Simulation summary

Within rVV10, trigonal Se₄TaTe₂W₂ (P3m1) (on the lattice of W2VSe4Te2) is found to have a N(E) within ~0.2 eV of EF of 0.564 states/eV per atom.
triclinic C₁₈H₁₈Br₂N₂O₂ (P1̄) was studied in LDA, where its atomic volume equals 9 Å3/atom. In experiments on it, the volume is 10.70 Å³/atom (296 K, diffraction).